Simulation summary

formula & space group & method & result & experiment \\
\hline
Mg2 Pd8 Ta1 & C2/m & r²SCAN & plasma frequency 3.13 eV; Fermi velocity v$_{F}$ (rms) 3.37 ×10⁵ m/s; bulk resistivity × electron mean free path 19.8 ×10⁻¹⁶ Ω m²; lowest plasma frequency ω$_{p}$ 2.55 eV; plasma frequency along the direction where it is highest 3.57 eV; resistivity scaling figure of merit ρλ for the best axis 16.1 ×10⁻¹⁶ Ω m² & - \\
K1 O8 P2 Sb1 & R$\bar{3}$ & r²SCAN & VB1–VB2 splitting 0.00 eV & - \\
C$_{11}$H$_{8}$N$_{2}$ & Cc & r2SCAN+rVV10 & volume per atom 9.3 Å³ per atom & volume = 9.74 Å³/atom (150 K, diffraction) \\
Ta2Ru5ZnB2 & P4/mbm & r²SCAN & d$_{NN}$(Ru–B) 2.16 Å; d$_{NN}$(Ru–Zn) 2.57 Å; d$_{NN}$(Ta–B) 2.57 Å & - \\